Computed values

NaNbO3 in Amm2, -2% uniaxial strain along [010]
functional: WC
conduction-band effective mass: 0.48 m0

TiWO5 in Pm, no. 6, under biaxial strain of +2% in the (001) plane
functional: PET-OMat-S (machine-learned potential)
E_strained − E_unstrained: 14.18 meV per atom
mean in-plane stress (negative in compression): 8.915 GPa

ordered ScIn0.5Al0.5O3 in P-6m2, no. 187, with the lattice vectors of Sc2YAlO6
functional: HSE06
calculated Eg: 3.80 eV

ordered Hf0.25Zr0.25Ti0.5Se2 in Pmm2, no. 25, under biaxial strain of +2% in the (001) plane, other dimensions fixed
functional: GFN1-xTB (tight binding)
E_strained − E_unstrained: 9.758 meV per atom
mean in-plane stress (negative in compression): 3.088 GPa

TiMoN2 in P4/mmm
functional: SevenNet-l3i5 (machine-learned potential)
volume: 9.9 Å^3/atom

Li4Au2SnPb in R3m, no. 160, with the lattice vectors of Li4Au2GaPb
functional: PBEsol
electronic density of states near the Fermi level (within about 0.2 eV): 0.230 states/eV per atom

NaBiHf2O6 in P4mm
functional: PBEsol
remark: doubtful
harmonic average of the effective mass of holes over crystal directions: 1.820 m0

HfRh3 in Pm-3m
functional: SCAN
calculated Eg: 0.00 eV
experiment: band gap = 0 eV (Cu3Au type, a metal, no gap)

SiO2 in I4_1/amd, no. 141
functional: rigid-ion Morse (force field)
remark: doubtful: it relaxed to a cell whose proportions differ from the given one's by over 8%
modulus of rigidity (Hill average): 92.84 GPa
Hill-averaged Young's modulus: 249.0 GPa
c11: 380.2 GPa
c12: 301.9 GPa
c13: 224.5 GPa
c33: 246.6 GPa
experiment: SiO2 (P3221): Young's modulus = 95.6 GPa (single crystal, Hill average of measured single-crystal constants); SiO2 (amorphous): shear modulus = 30 GPa (quartz fiber)

IrCoAl2 in Fm-3m, no. 225, uniaxial [111] strain of +1%
functional: PBE
calculated Eg: 0.00 eV

ordered HfGe0.5Si0.5O4 in I-4, no. 82, under biaxial strain of +2.4% in the (110) plane
functional: PBEsol
calculated direct band gap: 4.518 eV

InGaAl4N6 in P3m1, no. 156
functional: PBEsol
conduction-band effective mass: 0.30 m0